DFT results

Mo2LaLiO8 in I-4, under 4 GPa pressure | HSE06@PBE | calculated smallest direct gap 5.268 eV
TiGeO4 in Cmmm | GGA-PBE | formation energy -2.30 eV/atom
wurtzite InAs in P63mc, +2% biaxial strain in the (0001) plane, other dimensions held | GGA-PBEsol | mean distance to the nearest neighbour 2.665 Å | shortest distance from As to its first shell of neighbours 2.665 Å | longest distance from As to its first shell of neighbours 2.673 Å
TaBiSn2O6 in I4/m | DFT-LDA | formation energy -1.88 eV/atom
Al3Cu3Pt2 in P-6m2 | GGA-PBEsol | density of states within about 0.2 eV of the Fermi level 0.441 states/eV per atom
cubic ZrC | DFT-LDA | density of states within about 0.2 eV of the Fermi level 0.156 states/eV per atom | mean Fermi velocity 5.571 10⁵ m/s | Drude plasma energy (mean over directions) 3.150 eV | resistivity times mean free path, ρλ (mean over directions) 31.53 10⁻¹⁶ Ω m²
SnNbS4 in P2/m, uniaxial [010] strain of -1.5% | PBE+D3(BJ) (remark: doubtful) | energy relative to the unstrained cell 1.493 meV/atom
SnSTe in R3m | GGA-PBE | formation energy 0.00 eV/atom
Ta3VW2N6 in Pmm2 | r²SCAN | longest distance from N to its first shell of neighbours 2.216 Å
ZnCdSe2 in Cm, ε_biax = -1.6% in the (001) plane | GGA-PBEsol | lattice constant a 15.06 Å | lattice constant b 4.062 Å | lattice constant c 7.261 Å | density 5.615 g/cm³ | mean distance to the nearest neighbour 2.483 Å | shortest distance from Se to its first shell of neighbours 2.430 Å
ZnCdCu2O4 in Cm | PET-OMat-S (machine-learned potential) | volume 13.1 Å³/atom
Mo2W3Si10 in Fmmm, uniaxial [100] strain of +3% | GGA-PBEsol | longest distance from Mo to its first shell of neighbours 2.661 Å | mean transverse strain -0.369 %
GaOCl, ultrathin sheet | r²SCAN | ionization potential 8.42 eV
moschelite (HgI), +1.5% strain along the [100] axis, no transverse cell relaxation | rev-vdW-DF2 | electron effective mass 0.18 m_e
Cu2PN2Br in P-6m2 | DFT-LDA | calculated band gap 0.00 eV
B1 HfC | PET-MAD-S 1.6 (machine-learned potential) | bulk modulus 220 GPa [expt.: bulk modulus = 241 GPa (298 K)]
BiSbS3 in Cm | DFT-LDA | volume 23.3 Å³/atom
LaMnO3 in Pm-3m, at 9 GPa | CHGNet 0.3.0 (machine-learned potential) | volume 11.7 Å³/atom [expt.: LaMnO3 (Pnma) at ambient pressure: volume = 12.24 Å³/atom (298 K, diffraction)]
MnGa in P4/mmm, fixed NiMn cell | DFT-LDA | magnetic moment 0.00 μB/atom
Al4CuRh in I422 | GGA-PBEsol | lattice constant a 5.991 Å | lattice constant c 5.003 Å | density 5.074 g/cm³ | mean distance to the nearest neighbour 2.544 Å | shortest distance from Al to its first shell of neighbours 2.566 Å | longest distance from Al to its first shell of neighbours 3.182 Å
Ti2CN in R-3m | r²SCAN | density of states within about 0.2 eV of the Fermi level 0.318 states/eV per atom | mean Fermi velocity 6.195 10⁵ m/s
In3Au in Pm-3n | r2SCAN+SOC (remark: doubtful) | density of states within about 0.2 eV of the Fermi level 0.436 states/eV per atom
Al2Ga3Fe5 in C2/m | GGA-PBEsol | magnetic moment 0.87 μB/atom
GeSi3C4 in P3m1 | WC | electron effective mass 0.35 m_e